Crystal; Space group; experiment; Method; Remark; Result
C15 V₂Ta; Fd3̄m, no. 227; Debye temperature = 295 K (polycrystal, from elastic constants, resonant ultrasound spectroscopy); DFT (r2SCAN); metallic, and in good metals electrons carry most of the heat; "electronic heat conductivity λe at room temperature by the Wiedemann–Franz–Lorenz law 7.0 W/m-K; bulk/shear modulus ratio 6.51; longitudinal elastic wave velocity (vl) 4.89 km s⁻¹; transverse speed of sound 1.75 km s⁻¹; mean sound speed 1.98 km s⁻¹; Debye temp. 240 K; minimum phonon thermal conductivity 0.77 W/m-K"
ScInBr4; C2/m; -; r2SCAN+rVV10; -; "in-plane me* 1.1 m_e; electron effective mass for density of states calculations 3.0 m_e; electron effective density of states (Nc) at room temperature 1.3e+20 cm⁻³; energy difference between the first and second conduction bands 0.84 eV; effective hole mass 0.79 m_e; in-plane hole effective mass 0.54 m_e"
URbCs₂S₄; P2/m, no. 10; -; r2SCAN+rVV10 shifted to the HSE06 gap; -; "n∞ 2.10; ε_inf 4.41; refractive index at a wavelength of 589 nm 2.24; birefringence in the long-wavelength limit 0.203; 589 nm birefringence 0.274; optical absorption edge at 1 μm⁻¹ (direct transitions only) 2.54 eV"
Sc4S3; Cmmm; -; DFT (r2SCAN); -; N(EF) 0.47 per eV per atom
AlNiON; P4/nmm, no. 129; -; DFT (r2SCAN); -; "shear elastic modulus 65.6 GPa; elastic modulus (E) 176 GPa; Poisson ratio 0.34; density 4.72 g/cm^3; bulk modulus (K) 165 GPa; universal anisotropic index 2.5"
NiPtGa; Pnma; -; DFT (r2SCAN); -; "shear elastic modulus 47.5 GPa; elastic modulus (E) 132 GPa; Poisson ratio 0.39; density 13.5 g/cm^3; bulk modulus (K) 200 GPa; universal anisotropic index 1.7"
C₁₄H₁₆O₂; P2₁, no. 4; -; r2SCAN+rVV10 shifted to the HSE06 gap; -; "n∞ 1.71; ε_inf 2.93; refractive index at a wavelength of 589 nm 1.74; birefringence in the long-wavelength limit 0.123; 589 nm birefringence 0.138; Abbe value 36"
Au₄LaCa; I4̄m2, no. 119; -; DFT (r2SCAN); -; "shortest Au–Au distance 2.67 angstrom; NN Ca–Au separation 3.15 angstrom; NN La–Au separation 3.18 angstrom"